First-principles data

r²SCAN run on Ra3Tm2O6 (I4/mmm) finished: volume = 19.1 Å³ per atom
GGA-PBEsol run on Ta3AlC (Cmcm) finished: volume = 14.6 Å³ per atom
r²SCAN run on Sc20O19 (I4/m) finished: volume = 11.3 Å³ per atom
r²SCAN run on Cs8Mg4MoO4(SeO4)7·24H2O (P1) finished: volume = 12.4 Å³ per atom
r²SCAN run on Cu2CoO3 (Pmmn) finished: volume = 10.1 Å³ per atom [measured: volume 9.98 Å³/atom (diffraction)]
r²SCAN run on Ba2PBr (R-3m) finished: volume = 37.7 Å³ per atom
r2SCAN+rVV10 run on Cs3CoBr5 (I4/mcm) finished: volume = 37.5 Å³ per atom [measured: volume 37.39 Å³/atom (diffraction)]
r2SCAN+rVV10 run on GeSiTe3 (P-31m) finished: volume = 29.0 Å³ per atom
B3LYP run on Si15CS32 (I-4) finished: volume = 23.5 Å³ per atom
r²SCAN run on Cd15MnSi16N32 (P1) finished: volume = 11.8 Å³ per atom
r2SCAN+rVV10 run on Y6GaS5 (C2/m) finished: volume = 21.8 Å³ per atom
r²SCAN run on Ni27Si36N (Cm), spin-restricted finished: volume = 12.6 Å³ per atom